Within DFT-r2SCAN, the scandium zirconium sulfide ScZr₄S₈ (space group R-3m) is found to have an energy of formation of -1.91 eV/atom.

the potassium niobium sulfide KNb₁₂S₁₆ (space group P-3) (no spin) was studied in DFT-r2SCAN, where its energy of formation equals -1.35 eV/atom.

the tantalum niobium selenide TaNbSe₃ (space group P2₁/m) was studied in DFT-r2SCAN, where its energy of formation equals -0.94 eV/atom.

Rb₂TiTe₂Se (space group C2/c) was studied in r2SCAN+rVV10, where its energy of formation equals -1.20 eV/atom.

AlN (space group F-43m) was studied in r2SCAN+rVV10, where its energy of formation equals -1.65 eV/atom. Experiment gives AlN (wurtzite, P63mc) a formation enthalpy of -318.4 kJ/mol (300 K).

CrB-type ZrNi was studied in DFT-r2SCAN, where its energy of formation equals -0.46 eV/atom. In the lab, it shows a formation enthalpy of -0.503 eV/atom (powder, calorimetry).

NaBaYSe3 (space group Cmcm) was studied in DFT-HSE06, where its energy of formation equals -1.89 eV/atom.

Within DFT-r2SCAN, ScRh4Si2 (space group P42/mnm) is found to have an energy of formation of -0.87 eV/atom.

the nickel iridium silicide NiIrSi (space group F-43m) was studied in DFT-r2SCAN, where its energy of formation equals -0.58 eV/atom.

Within r2SCANh, Ca3SnTe4 (space group P4/mmm) is found to have an energy of formation of -1.53 eV/atom.

the calcium bismuth oxide Ca₂Bi₁₀O₁₇ (space group P1) was studied in r2SCAN+rVV10, where its energy of formation equals -1.59 eV/atom.

Within DFT-r2SCAN, C14 PrOs₂ is found to have an energy of formation of -0.06 eV/atom.